Computed values

rev-vdW-DF2 run on t-selenium (remark: doubtful: it relaxed to a cell whose proportions differ from the given one's by over 8%; without LO-TO splitting) finished: top optical phonon = 197 cm⁻¹ [experiment: highest zone-centre phonon = 29.5 meV, or 238 cm⁻¹ (trigonal, A1 mode, Raman)]
rVV10 run on carbon dioxide (CO2) (P4_2/mnm), at 4 GPa (remark: without LO-TO splitting) finished: top optical phonon = 2284 cm⁻¹ [experiment: CO2 (alpha-CO2 (cubic), Pa-3): highest zone-centre phonon = 2344 cm⁻¹ (film, 65 K, infrared transmission spectroscopy)]
PET-OMAD-S+D3(BJ) (machine-learned potential) run on In4AlP4As (R3m) (remark: without LO-TO splitting) finished: top optical phonon = 439 cm⁻¹
DFT-HSE06 run on La2Rh3Zn (R-3m) (remark: without LO-TO splitting) finished: top optical phonon = 261 cm⁻¹
DFT-PBEsol run on TaMnIrNi (Pmmm) (remark: without LO-TO splitting) finished: top optical phonon = 258 cm⁻¹
PET-OMAD-S (machine-learned potential) run on PtHg4Cu3 (Pmmm) (remark: without LO-TO splitting) finished: top optical phonon = 158 cm⁻¹
PET-OMat-S (machine-learned potential) run on CrSb2O6 (P4_2/mnm) (remark: without LO-TO splitting) finished: top optical phonon = 605 cm⁻¹
DFT-PBEsol run on SrLi2SiTe4 (I222) (remark: without LO-TO splitting) finished: top optical phonon = 352 cm⁻¹
PET-OMat-S (machine-learned potential) run on VNiPd (Pmmn) (remark: without LO-TO splitting) finished: top optical phonon = 260 cm⁻¹
rVV10 run on C14H12F12I2N2 (P-1), at 4 GPa (remark: without LO-TO splitting) finished: top optical phonon = 3104 cm⁻¹
MACE-MPA-0 (machine-learned potential) run on Li2MgSnS4 (Pc) (remark: without LO-TO splitting) finished: top optical phonon = 379 cm⁻¹
PET-OMAD-S (machine-learned potential) run on AlAsS2 (P2/c) (remark: without LO-TO splitting) finished: top optical phonon = 424 cm⁻¹
PET-OMat-S (machine-learned potential) run on TiMoNiGa5 (Pmm2) (remark: without LO-TO splitting) finished: top optical phonon = 293 cm⁻¹
MACE-MPA-0 (machine-learned potential) run on CuPt4Ni3 (I4/mmm) (remark: without LO-TO splitting) finished: top optical phonon = 223 cm⁻¹
PET-OMat-S (machine-learned potential) run on Ni3PtAu2Cu9 (Cm) (remark: without LO-TO splitting) finished: top optical phonon = 258 cm⁻¹
DFT-PBEsol run on Nb3Ru4Ti (I4/mmm) (remark: without LO-TO splitting) finished: top optical phonon = 277 cm⁻¹
DFT-PBEsol run on AlMo8 (I4/mmm) (remark: without LO-TO splitting) finished: top optical phonon = 320 cm⁻¹
PET-OMat-S (machine-learned potential) run on RuAgCo2Al4 (I4/mmm) (remark: without LO-TO splitting) finished: top optical phonon = 351 cm⁻¹
rVV10 run on C8H4Cl2N2 (C2/c), at 8 GPa (remark: without LO-TO splitting) finished: top optical phonon = 3174 cm⁻¹
rVV10 run on ZrTaSTe3 (P3m1) (remark: without LO-TO splitting) finished: top optical phonon = 276 cm⁻¹
DFT-r2SCAN run on CaSnS2 (P4/mmm) (remark: without LO-TO splitting) finished: top optical phonon = 229 cm⁻¹
PET-MAD-S 1.6 (machine-learned potential) run on SnZn5Se5Te (P3m1) (remark: without LO-TO splitting) finished: top optical phonon = 239 cm⁻¹
DFT-PBEsol run on Ta3MgN (Cmcm) (remark: without LO-TO splitting) finished: top optical phonon = 704 cm⁻¹
MACE-MPA-0 (machine-learned potential) run on Hf2TaRu (P4/mmm) (remark: without LO-TO splitting) finished: top optical phonon = 157 cm⁻¹
PET-OMAD-S (machine-learned potential) run on NbVO5 (Cc) (remark: without LO-TO splitting) finished: top optical phonon = 941 cm⁻¹
MACE-MPA-0 (machine-learned potential) run on HfNb5WN7 (I4mm) (remark: without LO-TO splitting) finished: top optical phonon = 590 cm⁻¹
DFT-PBEsol run on LuCr4Cu3O12 (Im-3) (remark: without LO-TO splitting) finished: top optical phonon = 603 cm⁻¹
PET-OMat-S (machine-learned potential) run on Sc2PdAu (P4/mmm) (remark: without LO-TO splitting) finished: top optical phonon = 248 cm⁻¹
PET-OMAD-S (machine-learned potential) run on In4Al3As4Sb3 (R3m) (remark: without LO-TO splitting) finished: top optical phonon = 345 cm⁻¹
DFT-r2SCAN run on Cd2HgZnSeTe3 (Pmm2) (remark: without LO-TO splitting) finished: top optical phonon = 186 cm⁻¹
PET-OMat-S (machine-learned potential) run on Sr2Pt3LiSn4 (P-4m2) (remark: without LO-TO splitting) finished: top optical phonon = 340 cm⁻¹
PET-OMat-S (machine-learned potential) run on Cd3Be2Te5 (Imm2) (remark: without LO-TO splitting) finished: top optical phonon = 430 cm⁻¹